Simulation summary

Compound	Symmetry	System	Functional	Remark	Result	expt.
Pb2Bi2S5	P-3m1	nanosheet, 1 ML	rev-vdW-DF2	-	electron affinity 5.44 eV	-
Ca3Ag3As2Sb	P31m	neutral Ag on the As site, supercell of 27 atoms	LDA	-	computed gap between filled and empty levels 0.000 eV	-
Ga4SnSb2Te	I-42m	-	LDA	-	computed gap between filled and empty levels 0.032 eV	-
Ba2RuInO6	Fm-3m	-	PBEsol+DMFT	not the ground state	largest lasting moment of a d shell in the paramagnet 2.386 μB; largest instantaneous moment of a d shell 2.697 μB	-
FeMn2S4	Cm	neutral vacant S site (site 3 of 3), supercell of 28 atoms	PBEsol+DMFT	-	largest lasting moment of a d shell in the paramagnet 4.188 μB; largest instantaneous moment of a d shell 4.261 μB	-
CoPt3Ni2	C2/m	(100) surface, 19.4 Å film	rev-vdW-DF2	doubtful: it includes the strain energy of another functional's geometry	surface energy 1.95 J/m2	-
LuVO3 perovskite(100) surface	-	11.1 Å thick film	CHGNet 0.3.0 (machine-learned potential)	-	surface energy 0.91 J/m2	-
MnRu2RhGa2	C2/m	-	AM05	not the ground state; doubtful: it includes the strain energy of another functional's geometry	energy of mixing from MnRh3Ga2 and MnRu3Ga2 in the Cmmm structure -1.892 meV/atom	-
MgLa2Zn3Al4	P-4m2	neutral Mg on the La site, supercell of 30 atoms	r²SCAN+SOC	-	density of states within about 0.4 eV of the Fermi level 0.334 states/eV per atom	-
Hf3ZrIr4Sb4	P-42m	-	PBEsol	-	transverse speed of sound in a polycrystal 2.276 km/s; elastic Debye temperature 274.4 K	-
Ta4Rh3	P6/mmm	neutral interstitial O, Ta-rich environment, 28 atoms per supercell	MACE-MPA-0 (machine-learned potential)	-	formation energy -2.23 eV	-
LaAu2Ge2	P4/nmm	neutral vacant Au site (4-fold site), 30-atom supercell, referenced to the pure elements	r2SCAN	-	formation energy 1.01 eV	-
LaYPt2	Amm2	-	r2SCAN	-	lattice constant a 4.532 Å; lattice constant b 3.867 Å; lattice constant c 10.81 Å	-
TiMnIrZn	-	(110)-oriented slab, around 8 angstroms thick, outermost titanium swapped out for hafnium	PBEsol	-	density of states within about 0.2 eV of the Fermi level 0.838 states/eV per atom; spin polarisation near the Fermi level -55.44 %; largest spin moment on one atom 3.145 μB	-
CaRuGa2(11-20) surface	R-3m	6.3 Å thick film	HSE06	-	work function 3.92 eV	-
Ta2Ru3IrAl2	P4mm	-	PBEsol+DMFT	-	largest lasting moment of a d shell in the paramagnet 0.049 μB; largest instantaneous moment of a d shell 1.450 μB	-
K2ZnPo2	Ibam	neutral vacant Zn site, supercell of 30 atoms	PBEsol	-	computed gap between filled and empty levels 0.437 eV	-
CaRuP	-	(100)-oriented slab, slab thickness of about 12 Å, indexed in the ordered cell, Ca atoms nearest the surface replaced with Mg	PBEsol	-	computed band gap 0.00 eV	-
LaPtI	P-3m1	nanosheet, 1 ML	r²SCAN+rVV10	-	ionization energy 5.33 eV	-
Sn3TeSeS4	-	nanosheet	PBEsol+D3(BJ)	doubtful	electron affinity 5.01 eV	-
SrTeF6	C2/m	-	TASK	doubtful	hole mass (harmonic mean over directions) 1.373 m_e	-
ZrCo3B2	R-3m	Ta substitutional on Zr (site 1 of 2), 1-in-6 replacement	PBEsol	-	substitution energy 0.45 eV	-
Sc2RuCo	P4/mmm	Mn substitutional on Co, 1-in-8 replacement	r2SCAN	-	substitution energy -0.72 eV	-
Sn2O3	C2/m	neutral Sn vacancy (3-fold site), 30-atom cell	rVV10	-	mean outward shift of the defect site's first shell of neighbours 0.082 Å; largest shift of a host atom 0.242 Å	-
LiNiH3	Pm-3m	F substitutional on H, 1-in-24 replacement	PET-MAD-S 1.6 (machine-learned potential)	-	substitution energy -2.49 eV	-
V3Al(110) surface	P4/mmm	10.8 Å thick film	PBEsol	-	surface energy 2.52 J/m2	-
InGaZnO4	Cm	-	PBEsol	-	computed band gap 1.15 eV	InGaZnO4 (R-3m): band gap 3.27 eV (powder, optical gap)
Sr6AlGaO2	Fm-3m	-	OFR2	-	formation energy -1.24 eV/atom	-
Sr2MgNiIn6	P-3m1	(10-10) surface, 12.0 Å film	BEEF-vdW	doubtful: the cells may differ in a second way, such as a distortion that only some of them made, so their differences needn't come from the stated change	work function 3.33 eV	-
PtCuZn3Sn2	P63/mmc	neutral Zn on the Sn site, 42-atom supercell, referenced to the pure elements	SevenNet-0 (machine-learned potential)	-	formation energy 0.08 eV	-
2H-WS2	-	Au substitutional on W, 1-in-8 replacement	vdW-DF-C09	doubtful	net spin moment of the cell 0.242 μB; largest spin moment on one atom 0.084 μB	-
Zr3Zn3N	Fd-3m	Al substitutional on Zn (12-fold site), 1-in-12 replacement	vdW-DF-cx	-	density of states within about 0.4 eV of the Fermi level 0.647 states/eV per atom	-